First-principles data

rutile-type SiO2 | HSEsol | theoretical minimum direct band gap 7.456 eV; vs expt.: optical gap 8.75 eV (single crystal, 290 K, optical absorption threshold)
orthorhombic ordered In0.25Al0.75As (Amm2), constrained to the GaAl3As4 lattice | HSE06@PBE | theoretical minimum direct band gap 1.908 eV
CdPbSeTe (P3m1) | HSE03 | theoretical minimum direct band gap 1.973 eV
orthorhombic ordered Hf0.5Zr0.5O2 (Pmmn) | PBE0@PBE | theoretical minimum direct band gap 6.947 eV
monoclinic CdZn2O3 (Cm) | DFT-PBEsol (remark: doubtful: the gap is so narrow that the bands may be crossed or inverted) | theoretical minimum direct band gap 0.067 eV
cubic TiGe (F-43m) | DFT-PBEsol | theoretical minimum direct band gap 0.150 eV
CsH2PO4 (P21), -2.4% biaxial strain in the (001) plane | PBE+D3(BJ) | theoretical minimum direct band gap 5.650 eV
Ba2HfZrO6 (P4/mmm) | LAK | theoretical minimum direct band gap 4.183 eV
monoclinic MgZn2O3 (Cm), Cm ordering, 50% unlike pairs | HSE06@PBE | theoretical minimum direct band gap 3.388 eV; vs expt.: MgZn2O3 (alloy, P63mc): band gap 3.99 eV (film, optical transmission)
LaBiAl2O6 (P4/mmm) | DFT-PBE | theoretical minimum direct band gap 3.129 eV
rhombohedral ordered BaS0.5Te0.5 (R-3m), +1.5% equibiaxial strain in (0001) | HSE06@PBE | theoretical minimum direct band gap 2.772 eV
tetragonal Ba2TiSnO6 (P4/mmm) | HSE03 | theoretical minimum direct band gap 4.133 eV